Simulation summary

Calculations on Ag3Cl6Fe (C2/m, no. 12) with r2SCAN+rVV10 yield a theoretical density of 4.48 g/cm^3, an energy relative to competing phases of 36 meV atom⁻¹ and a cohesion energy of 3.06 eV atom⁻¹.
With DFT (PBE), we obtain for Cl3INa4 (Cmcm, no. 63) a theoretical density of 2.15 g/cm^3 and a cohesion energy of 2.89 eV atom⁻¹.
Calculations on AuCl2Li (I222, no. 23) with hybrid DFT (HSE06) yield a ΔHf of -1.09 eV atom⁻¹.
Calculations on Sm3Tl5 (Cmmm) with DFT (r2SCAN) yield a volume of 27.8 Å3/atom.
Calculations on Br2Ca2Cl4V (C2/m, no. 12) with DFT (PBE) yield a calculated energy gap of 1.63 eV.
Calculations on Na2PdSe2 (Cmc2_1, no. 36) with a Pourbaix diagram (r2SCAN+rVV10, with tabulated energies of ions and oxides) yield a maximum percentage of non-O, non-H atoms lost to dissolution or gas evolution at pH 7 from −0.7 to 0.7 V of 80 %, a Pilling–Bedworth ratio for the O-containing solids formed at the material's least stable point from −0.7 to 0.7 V at pH 7 of 0.0 and a max. ΔG_pbx (pH 7, −0.7 to 0.7 V) of 0.73 eV atom⁻¹.
With DFT (r2SCAN), we obtain for OsSiTa (Pnma, no. 62) a theoretical density of 14.95 g/cm^3, an energy relative to competing phases of -124 meV atom⁻¹, a cohesion energy of 7.52 eV atom⁻¹ and a density of states at the Fermi level of 0.57 per eV per atom.
Calculations on CdRhTi4 (P4/mmm, no. 123) with DFT (r2SCAN) yield a shear modulus of 58 GPa and a tensile modulus of 152 GPa.
Calculations on I4MgZr (P3m1, no. 156) with DFT (r2SCAN) yield a ΔHf of -1.08 eV atom⁻¹.
Calculations on NaCl-type SeY with DFT (PBE) yield a theoretical density of 5.81 g/cm^3, an energy relative to competing phases of -139 meV atom⁻¹, a cohesion energy of 5.18 eV atom⁻¹ and a density of states at the Fermi level of 0.53 per eV per atom.
With r2SCAN+U, we obtain for MnWO4 (I41md) a magnetic moment of 0.00 μ_B/atom.
Calculations on Co2GaAl (P4/mmm) with DFT (r2SCAN) yield a magnetic moment of 0.00 μ_B/atom.